{"compound": "orthorhombic ScInN2", "space_group": "No. 31", "method": "MACE-MPA-0 (machine-learned potential)", "G_VRH [GPa]": 43.43, "isotropic Young's modulus in the Voigt–Reuss–Hill (VRH) scheme [GPa]": 116.4, "Voigt-Reuss-Hill Poisson ratio ν_VRH": 0.340, "longitudinal wave speed c_L in a polycrystal [km s⁻¹]": 5.955, "aggregate shear-wave velocity V_S [km s⁻¹]": 2.931, "Debye temperature from elastic constants [K]": 393.6}
{"compound": "spinel CdAl2Se4", "method": "DFT (r2SCAN)", "G_VRH [GPa]": 28.98, "isotropic Young's modulus in the Voigt–Reuss–Hill (VRH) scheme [GPa]": 76.64, "c11 [GPa]": 90.45, "c12 [GPa]": 62.56, "c44 [GPa]": 47.07}
{"compound": "rhombohedral Li2Mg2CO", "space_group": "No. 160", "method": "MACE-MPA-0+D3(BJ) (machine-learned potential)", "G_VRH [GPa]": 67.98, "isotropic Young's modulus in the Voigt–Reuss–Hill (VRH) scheme [GPa]": 163.6, "c11 [GPa]": 189.4, "c12 [GPa]": 49.38, "c13 [GPa]": 55.70, "c33 [GPa]": 135.3}
{"compound": "trigonal Se", "space_group": "No. 152", "method": "SevenNet-l3i5 (machine-learned potential)", "remark": "doubtful: it relaxed to a cell whose proportions differ from the given one's by over 8%", "G_VRH [GPa]": 1.88, "isotropic Young's modulus in the Voigt–Reuss–Hill (VRH) scheme [GPa]": 4.87, "c11 [GPa]": 2.56, "c12 [GPa]": 1.29, "c13 [GPa]": 3.27, "c33 [GPa]": 33.21, "lab value": "shear modulus 6.46 GPa (gray), Young's modulus 24 GPa, C11 18.7 GPa (hexagonal, single crystal, 300 K), C12 7.3 GPa (trigonal, single crystal, 298 K), C13 26.2 GPa (hexagonal, single crystal, 300 K), C33 83.6 GPa (single crystal)"}
{"compound": "B2 YZn", "space_group": "Pm-3m", "method": "PET-OMat-S (machine-learned potential)", "G_VRH [GPa]": 32.73, "isotropic Young's modulus in the Voigt–Reuss–Hill (VRH) scheme [GPa]": 81.97, "c11 [GPa]": 88.37, "c12 [GPa]": 38.56, "c44 [GPa]": 39.30, "Voigt-Reuss-Hill Poisson ratio ν_VRH": 0.252, "lab value": "C11 99.7 GPa (single crystal, single-crystal measurement), C12 46.5 GPa (single crystal, single-crystal measurement), C44 47.3 GPa (single crystal, single-crystal measurement)"}
{"compound": "trigonal Mg3Cd3SeTe5", "space_group": "No. 156", "method": "PET-MAD-S 1.6 (machine-learned potential)", "G_VRH [GPa]": 11.57, "isotropic Young's modulus in the Voigt–Reuss–Hill (VRH) scheme [GPa]": 31.45, "c11 [GPa]": 52.54, "c12 [GPa]": 30.39, "c13 [GPa]": 26.65, "c33 [GPa]": 63.32}
{"compound": "rhombohedral ScBi2InO6", "space_group": "No. 148", "method": "MACE-MPA-0 (machine-learned potential)", "G_VRH [GPa]": 50.93, "isotropic Young's modulus in the Voigt–Reuss–Hill (VRH) scheme [GPa]": 128.8, "c11 [GPa]": 200.7, "c12 [GPa]": 83.33, "c13 [GPa]": 35.22, "c33 [GPa]": 139.2}
{"compound": "orthorhombic InGa3Sb4", "space_group": "No. 38", "method": "PET-OMat-S (machine-learned potential)", "G_VRH [GPa]": 24.10, "isotropic Young's modulus in the Voigt–Reuss–Hill (VRH) scheme [GPa]": 60.58}
{"compound": "orthorhombic WTa6", "space_group": "No. 69", "method": "EAM (force field)", "G_VRH [GPa]": 76.03, "isotropic Young's modulus in the Voigt–Reuss–Hill (VRH) scheme [GPa]": 203.1, "Voigt-Reuss-Hill Poisson ratio ν_VRH": 0.336, "longitudinal wave speed c_L in a polycrystal [km s⁻¹]": 4.243, "aggregate shear-wave velocity V_S [km s⁻¹]": 2.110, "Debye temperature from elastic constants [K]": 270.8}
{"compound": "ZrTa3Si4", "space_group": "Pm", "method": "PET-OMAD-S (machine-learned potential)", "G_VRH [GPa]": 91.45, "isotropic Young's modulus in the Voigt–Reuss–Hill (VRH) scheme [GPa]": 233.4, "Voigt-Reuss-Hill Poisson ratio ν_VRH": 0.276, "longitudinal wave speed c_L in a polycrystal [km s⁻¹]": 5.446, "aggregate shear-wave velocity V_S [km s⁻¹]": 3.028, "Debye temperature from elastic constants [K]": 402.4}
{"compound": "monoclinic Ti3MoSi4", "space_group": "No. 6", "method": "PET-MAD-S 1.6 (machine-learned potential)", "G_VRH [GPa]": 100.0, "isotropic Young's modulus in the Voigt–Reuss–Hill (VRH) scheme [GPa]": 247.3}
{"compound": "tetragonal PbCrO2", "space_group": "No. 123", "method": "PET-OMat-S (machine-learned potential)", "G_VRH [GPa]": 40.22, "isotropic Young's modulus in the Voigt–Reuss–Hill (VRH) scheme [GPa]": 107.3, "maximum zone-centre vibrational frequency of the computational cell [cm^-1]": 594.1, "Voigt-Reuss-Hill Poisson ratio ν_VRH": 0.335}